Calculated properties

With DFT (r2SCAN), we obtain for AlBr2F (Cmc21, no. 36) a volume of 34.8 Å³ per atom.
Calculations on VO2(ClO2) (P1, no. 1) (no spin) with r2SCAN+rVV10 yield a volume of 13.1 Å³ per atom.
With DFT-PBEsol, we obtain for HfNb3GaC3 (P3m1) a volume of 12.9 Å³ per atom.
Calculations on CsCd4As3 (P4/mmm) with DFT (r2SCAN) yield a volume of 28.1 Å³ per atom. Experiment gives it a volume of 27.29 Å³/atom (200 K, diffraction).